First-principles data

Within PBEsol+DMFT at 600 K, paramagnetic, MnHf(BO3)2 (space group R-3) (double counting: following, kelvin: 600) is found to have a gap of the paramagnet by DMFT of 4.8 eV, a paramagnet's largest lasting local moment along one axis by DMFT of 4.9 μB and a largest instantaneous local moment along one axis by DMFT of 4.89 μB. Within PBEsol+DMFT at 600 K, paramagnetic, BeMnSiO4 (space group I-4) (double counting: following, kelvin: 600) is found to have a gap of the paramagnet by DMFT of 5.5 eV, a paramagnet's largest lasting local moment along one axis by DMFT of 4.9 μB and a largest instantaneous local moment along one axis by DMFT of 4.88 μB. Mg5CoO6 (space group C2/m) (double counting: following, kelvin: 600) was studied in PBEsol+DMFT at 600 K, paramagnetic, where its gap of the paramagnet by DMFT equals 5.6 eV, its paramagnet's largest lasting local moment along one axis by DMFT equals 2.9 μB and its largest instantaneous local moment along one axis by DMFT equals 2.90 μB. MnNbI6 (space group P312) (double counting: following, kelvin: 600) was studied in PBEsol+DMFT at 600 K, paramagnetic, where its gap of the paramagnet by DMFT equals 0.0 eV, its paramagnet's largest lasting local moment along one axis by DMFT equals 4.8 μB and its largest instantaneous local moment along one axis by DMFT equals 4.82 μB. Within PBEsol+DMFT at 600 K, paramagnetic, infinite-layer SrFeO2 (space group P4/mmm) (double counting: following, kelvin: 600) is found to have a gap of the paramagnet by DMFT of 1.2 eV, a paramagnet's largest lasting local moment along one axis by DMFT of 3.8 μB and a largest instantaneous local moment along one axis by DMFT of 3.85 μB. Within PBEsol+DMFT at 600 K, paramagnetic, CoB2O4 (space group I-4) (double counting: following, kelvin: 600) is found to have a gap of the paramagnet by DMFT of 5.7 eV, a paramagnet's largest lasting local moment along one axis by DMFT of 2.9 μB and a largest instantaneous local moment along one axis by DMFT of 2.90 μB. ilmenite-type MnGeO3 (space group R-3) (double counting: following, kelvin: 600) was studied in PBEsol+DMFT at 600 K, paramagnetic, where its gap of the paramagnet by DMFT equals 3.8 eV, its paramagnet's largest lasting local moment along one axis by DMFT equals 4.9 μB and its largest instantaneous local moment along one axis by DMFT equals 4.87 μB. Within PBEsol+DMFT at 600 K, paramagnetic, orthorhombic BaVS3 (space group Cmc21) (double counting: following, kelvin: 600) is found to have a gap of the paramagnet by DMFT of 0.0 eV, a mass enhancement by DMFT of 2.8, an electronic heat capacity coefficient γ by DMFT, per formula unit of 33.9 mJ/(mol K²), a paramagnet's largest lasting local moment along one axis by DMFT of 0.9 μB and a largest instantaneous local moment along one axis by DMFT of 1.85 μB. CoO (space group P63/mmc) (double counting: following, kelvin: 600) was studied in PBEsol+DMFT at 600 K, paramagnetic, where its gap of the paramagnet by DMFT equals 3.4 eV, its paramagnet's largest lasting local moment along one axis by DMFT equals 2.9 μB and its largest instantaneous local moment along one axis by DMFT equals 2.89 μB. MnAs2O4 (space group P21) (double counting: following, kelvin: 600) was studied in PBEsol+DMFT at 600 K, paramagnetic, where its gap of the paramagnet by DMFT equals 4.3 eV, its paramagnet's largest lasting local moment along one axis by DMFT equals 4.8 μB and its largest instantaneous local moment along one axis by DMFT equals 4.86 μB. rhombohedral CrCl3 (space group R-3) (double counting: following, kelvin: 600) was studied in PBEsol+DMFT at 600 K, paramagnetic, where its gap of the paramagnet by DMFT equals 1.9 eV, its paramagnet's largest lasting local moment along one axis by DMFT equals 3.0 μB and its largest instantaneous local moment along one axis by DMFT equals 3.21 μB. Experimentally, CrCl3 (R-3) has an optical gap of 1.76 eV (single crystal, low-temperature absorbance). Ba2Mn3Sb2O2 (space group I4/mmm) (double counting: following, kelvin: 600) was studied in PBEsol+DMFT at 600 K, paramagnetic, where its gap of the paramagnet by DMFT equals 1.0 eV, its paramagnet's largest lasting local moment along one axis by DMFT equals 4.8 μB and its largest instantaneous local moment along one axis by DMFT equals 4.83 μB. Within PBEsol+DMFT at 600 K, paramagnetic, Ac2NiAlO6 (space group I4/mmm) (double counting: following, kelvin: 600) is found to have a gap of the paramagnet by DMFT of 0.0 eV, a mass enhancement by DMFT of 3.6, an electronic heat capacity coefficient γ by DMFT, per formula unit of 30.0 mJ/(mol K²), a paramagnet's largest lasting local moment along one axis by DMFT of 1.0 μB and a largest instantaneous local moment along one axis by DMFT of 1.36 μB. La2MnO4 (space group Cmce) (double counting: following, kelvin: 600) was studied in PBEsol+DMFT at 600 K, paramagnetic, where its gap of the paramagnet by DMFT equals 1.7 eV, its paramagnet's largest lasting local moment along one axis by DMFT equals 4.8 μB and its largest instantaneous local moment along one axis by DMFT equals 4.79 μB. BeMnF4 (space group Cmcm) (double counting: following, kelvin: 600) was studied in PBEsol+DMFT at 600 K, paramagnetic, where its gap of the paramagnet by DMFT equals 7.2 eV, its paramagnet's largest lasting local moment along one axis by DMFT equals 4.9 μB and its largest instantaneous local moment along one axis by DMFT equals 4.93 μB. Mn3(BO3)2 (space group C2/m) (double counting: following, kelvin: 600) was studied in PBEsol+DMFT at 600 K, paramagnetic, where its gap of the paramagnet by DMFT equals 4.3 eV, its paramagnet's largest lasting local moment along one axis by DMFT equals 4.9 μB and its largest instantaneous local moment along one axis by DMFT equals 4.88 μB.